HfS₂Br₂ [C2/m]
functional: HSE06+D3
average volume per atom: 26.7 A^3/atom

BeCN2 [I-42d], +1.5% biaxial strain in the (001) plane
functional: mBEEF
average volume per atom: 9.8 A^3/atom

Au₃Ag₄In₂ [C2/m]
functional: HSE06
formation energy per atom: -0.13 eV per atom

SrPb2Hf3O9 [Cmmm]
functional: PBEsol
computed minimum direct energy gap: 3.124 eV

CdGaSiN₃ [Cc]
functional: MACE-MPA-0 (machine-learned potential)
average volume per atom: 12.0 A^3/atom

Zn₅HgSe₃Te₃ [P3m1], shear strain of +2.25% between the [112̄0] and [11̄00] directions
functional: B3LYP
computed minimum direct energy gap: 1.387 eV

Ca3Y [Cmmm], at 6 GPa
functional: GAM
DOS near EF (about ±0.2 eV): 1.591 states/eV per atom
average vF: 1.741 10⁵ m/s

VFeCu4 [Cmmm]
functional: r²SCAN
remark: doubtful
formation energy per atom: 0.07 eV per atom

Ga₅N₂P₂Sb [R3m]
functional: r²SCAN
lattice parameter a: 3.673 angstrom
c: 46.39 angstrom
mass density: 5.151 g/cm³
average nearest-neighbor distance ⟨dNN⟩: 2.157 angstrom

CuInS₂ [P1]
functional: MACE-MPA-0 (machine-learned potential)
formation energy per atom: -0.46 eV per atom
experiment: CuInS2 (I-42d): formation enthalpy = -222 kJ/mol (give or take 0.034, from 902 to 1,110 K, by Knudsen-cell mass spectrometry)

Sn4TeS7 [P3m1], +3% biaxial strain in the (0001) plane, other dimensions held
functional: LDA
hole conductivity effective mass (directional harmonic mean): 0.329 m_e
strain energy: 19.13 meV atom⁻¹
average in-plane stress (σxx + σyy)/2 (tensile > 0): 4.181 GPa

MgNi₂O₃ [C2/m]
functional: HSE06
remark: doubtful: two programs disagree under PBEsol
computed energy band gap: 3.80 eV

V₂SSe₃ [Pmm2], same cell size and shape as Mo₂SSe₃
functional: EV93
largest single-site spin moment (m_max): 1.093 μ_B

Eu₃MgPt₄ [P4/mmm]
functional: HSE06
average volume per atom: 21.6 A^3/atom

MgBi₂O₄ [C2/m], pressure: 3 GPa
functional: GAM
me*: 0.71 m_e

MnFeGe [Pmmn]
functional: MACE-MPA-0 (machine-learned potential)
K0: 133 GPa

Al₃Ga₅C₆ [Pm]
functional: r²SCAN
average volume per atom: 12.0 A^3/atom

CoPdSi [P4/nmm]
functional: LDA
DOS near EF (about ±0.2 eV): 0.727 states/eV per atom

Ir₆SnGe [P4₂/mcm]
functional: PBEsol
formation energy per atom: 0.02 eV per atom

Na₂SrBe₂F₈ [R3̄m]
functional: r2SCAN+rVV10
remark: doubtful
hole conductivity effective mass (directional harmonic mean): 5.051 m_e

AgZnIn₂ [R3̄m]
functional: PBEsol
remark: without LO-TO splitting
highest Γ-point phonon frequency: 176 cm-1

Fr₂TeCl₆ [Fm3̄m], biaxially strained by +0.8% in the (110) plane
functional: r²SCAN
remark: doubtful
me*: 0.72 m_e

SiSe₂ [C2/c]
functional: LMBJ
computed energy band gap: 1.31 eV
experiment: SiSe2 (phase not stated): band gap = 2.4 eV

Na₂La₂SbCl₅ [I4/mmm]
functional: r2SCAN+D3(BJ)
lattice parameter a: 6.138 angstrom
c: 17.89 angstrom
mass density: 3.069 g/cm³
average nearest-neighbor distance ⟨dNN⟩: 2.881 angstrom
minimum distance from La to its nearest neighbors: 2.744 angstrom
longest center-to-vertex distance in the La coordination polyhedron: 3.069 angstrom

LaAlHfO5 [C2/c]
functional: PBEsol
hole conductivity effective mass (directional harmonic mean): 2.538 m_e
median energy of optical excitations: 8.807 eV

C₆H₉GaF₃NO [P2₁/c]
functional: optPBE-vdW
formation energy per atom: -0.72 eV per atom

ScAlO₃ [P2₁/m]
functional: PBEsol
ε(0): 10.3

PbCu₂O₂ [I4₁/amd]
functional: PBEsol+U
average volume per atom: 14.6 A^3/atom
experiment: PbCu2O2 (C2/c): volume = 15.08 Å³/atom (diffraction)

BaIr2Ga5 [Immm]
functional: PBEsol
average volume per atom: 19.4 A^3/atom

Pb₅Hf₃Ti₂O₁₅ [R3m]
functional: WC
computed minimum direct energy gap: 2.639 eV

Ca₈Mg₅Zn [Cmmm], pressure: 1 GPa
functional: r²SCAN
lattice parameter a: 5.316 angstrom
b: 30.79 angstrom
c: 5.316 angstrom
mass density: 1.937 g/cm³
average nearest-neighbor distance ⟨dNN⟩: 3.250 angstrom
minimum distance from Zn to its nearest neighbors: 3.255 angstrom

Ru2CoPt4Cu [P4/mmm], -1.5% biaxial strain in the (001) plane
functional: r2SCAN-L
DOS near EF (about ±0.2 eV): 0.940 states/eV per atom
spin polarization near the Fermi level: -17.54 %
largest single-site spin moment (m_max): 1.977 μ_B